- Sr2CoNiO5 (P4/mmm): SevenNet-0 (machine-learned potential) bulk modulus 99 GPa
- Y2Sc5InN8 (Cmmm): PET-OMat-S (machine-learned potential) bulk modulus 176 GPa
- ordered Ba0.5Sr0.5FCl (Imma): LDA bulk modulus 58 GPa
- Co2Pd3PtNi2 (Amm2): EAM (force field) bulk modulus 186 GPa
- ordered Al0.25In0.75Sb0.75As0.25 (R3m): MACE-MPA-0 (machine-learned potential) bulk modulus 46 GPa
- BiSbSe2Te (R3m): PET-OMAD-S+D3(BJ) (machine-learned potential) bulk modulus 48 GPa [observed: BiSbSe2Te (alloy, R-3m): bulk modulus = 46.5 GPa (high-pressure X-ray diffraction)]
- TaVN2 (P-6m2): PBE bulk modulus 324 GPa
- ScZnAlO4 (R3m): PBEsol bulk modulus 168 GPa